DFT results

delafossite ScCuO2 (R-3m)
functional: DFT (r2SCAN)
calculated Eg^dir: 2.517 eV
experimental value: optical gap = 3.88 eV (3-layer polytype, powder, UV-vis absorption spectra)

InGaPAs (P3m1, No. 156)
functional: HSE03
calculated Eg^dir: 0.982 eV

cubic BAs, biaxial ε∥ = -2.4%, (111) plane
functional: hybrid DFT (HSE06)
calculated Eg^dir: 3.718 eV
experimental value: unstrained BAs (zinc blende, F-43m): smallest direct gap = 4.12 eV (300 K, spectroscopic ellipsometry)

rutile GeO2 (P42/mnm, No. 136)
functional: HSE06@PBE
calculated Eg^dir: 3.406 eV
experimental value: band gap = 4.68 eV (rutile, 10 K, optical absorption)

T2-MgAl2C2 (P-3m1, No. 164), under 2 GPa pressure
functional: DFT (PBEsol)
calculated Eg^dir: 2.903 eV

AlAs, +1% strain applied along the [001] axis
functional: PBE+D3(BJ)
calculated Eg^dir: 1.961 eV
experimental value: unstrained AlAs (zincblende, F-43m): smallest direct gap = 3.03 eV (300 K, excitonic gap, photoluminescence)

cubic Rb2S
functional: DFT (PBE)
calculated Eg^dir: 2.556 eV

B1 SrTe, -3% strain applied along the [001] axis
functional: HSE06@PBE
calculated Eg^dir: 3.134 eV
experimental value: unstrained SrTe (Fm-3m): smallest direct gap = 3.6 eV (optical spectroscopy)